Simulation summary

Calculations on tetragonal Al2SSe2 (I4_1md) (-3.6% axial strain along [110] at fixed cross-section) with HSE yield an average nearest-neighbor distance ⟨dNN⟩ of 2.278 Å, a shortest S–neighbor distance in the first coordination shell of 2.193 Å and a longest S–neighbour distance in the first coordination sphere of 2.193 Å. With MS0, we obtain for NiAs-type ScTe (P63/mmc) (+0.75% shear strain between [1-100] and [11-20]) (remark: doubtful) an average band velocity magnitude at EF of 3.263 10⁵ m/s. In experiments on C6H12N2O8 (P-1) at ambient pressure, the volume is 8.99 Å³/atom (120 K, diffraction). With PET-OMat-S+D3(BJ) (machine-learned potential), we obtain for C6H12N2O8 (P-1) (at 4 GPa) an atomic volume of 7.5 Å3/atom. Calculations on Re2Sn2S7Se (P3m1) with r2SCAN+rVV10 yield a theoretical density of 5.853 g/cc, an average nearest-neighbor distance ⟨dNN⟩ of 2.507 Å, a unit-cell edge length a of 3.593 Å, a lattice parameter c of 23.17 Å and a ⟨d⟩ from the Re site to its 6 NNs of 2.474 Å. With LDA, we obtain for Li3Hg2In3Se8 (P-4) (remark: doubtful: it includes the strain energy of another functional's geometry) an E_form of -0.67 eV/atom. With GGA-PBEsol, we obtain for rhombohedral Ir3Zn4 (R-3m) a lowest ω_opt(Γ) (< 0 if imaginary) of 65.99 cm^-1. Calculations on rhombohedral I6PbPd (R-3m) (under biaxial strain of +0.75% in the (0001) plane) with GGA-PBEsol yield a strain energy of 0.299 meV atom⁻¹ and an average in-plane normal stress (+ tensile, − compressive) of 0.149 GPa. Calculations on monoclinic NbO6VZn (Cm) (ε_[100] = +2%, uniaxial) with HSE yield a theoretical direct band gap of 4.080 eV, a strain energy of 1.924 meV atom⁻¹ and a σ_uniaxial (tensile > 0) of 2.511 GPa. With GGA-PBEsol, we obtain for monoclinic Cd2HgMg3Te6 (Cm) a hole effective mass (harmonic mean over directions) of 0.267 m₀. Calculations on kesterite-type copper zinc tin sulphide (ε_[110] = -2.4%, uniaxial) with vdW-DF2 yield a theoretical bandgap energy of 0.00 eV. With PET-MAD-S 1.6 (machine-learned potential), we obtain for trigonal Cl6IrKMg (P312) a lowest ω_opt(Γ) (< 0 if imaginary) of 78.40 cm^-1. Calculations on cubic IrSb (Fm-3m) with r²SCAN yield an atomic volume of 19.7 Å3/atom. With PET-MAD-S 1.6 (machine-learned potential), we obtain for NbRuAl (Amm2) a bulk elastic modulus of 183 GPa. With GGA-PBEsol, we obtain for triclinic Au2BaS3SeSi (P1) a median energy of optical transitions of 4.747 eV. With r²SCAN, we obtain for rhombohedral Ga2Hf5N3 (R-3m) an average DOS within approximately ±0.2 eV of the Fermi level of 0.302 states/eV per atom. With vdW-DF-C09, we obtain for monoclinic Co2Mg3Y2 (C2/m) (remark: doubtful: it includes the strain energy of another functional's geometry) an E_form of -0.09 eV/atom. Calculations on Zr2TaNbGe2 (Immm) (-1.2% biaxial strain in the (001) plane) with BEEF-vdW (remark: doubtful: the average over energy may be far from the value at the Fermi level itself, and can even change the other way) yield an average DOS within approximately ±0.2 eV of the Fermi level of 0.472 states/eV per atom. With rigid-ion Morse (force field), we obtain for rhombohedral Cr2NiO6Sn (R3) (under biaxial strain of -1.5% in the (11-20) plane) a strain energy of 5.370 meV atom⁻¹ and an average in-plane normal stress (+ tensile, − compressive) of -5.584 GPa. With r2SCAN+D3(BJ), we obtain for trigonal Cu3NO4 (P-3m1) an atomic volume of 9.8 Å3/atom. With GGA-PBEsol, we obtain for AlB2-type ZrB2 (P6/mmm) (-1% uniaxial strain along [1-100]) an average DOS within approximately ±0.2 eV of the Fermi level of 0.106 states/eV per atom, a strain energy of 1.744 meV atom⁻¹ and a σ_uniaxial (tensile > 0) of -5.646 GPa. With GGA-PBEsol, we obtain for MgCd3O4 (Pmmm) (+3% biaxial strain in the (001) plane, other dimensions held) an average DOS within approximately ±0.2 eV of the Fermi level of 0.107 states/eV per atom and an average in-plane normal stress (+ tensile, − compressive) of 8.480 GPa. With M08-SO, we obtain for monoclinic Ag2HgS3SiTe (Cm) a theoretical bandgap energy of 2.99 eV. As measured, unstrained VTe2 (C2/m) has a volume of 24.47 Å³/atom (diffraction). Calculations on VTe2 (P63mc) (+2.25% biaxial strain in the (0001) plane) with BEEF-vdW yield an atomic volume of 27.9 Å3/atom. Calculations on monoclinic Al7As3N2P2 (Cm) with r2SCAN+rVV10 yield an E_form of -0.71 eV/atom.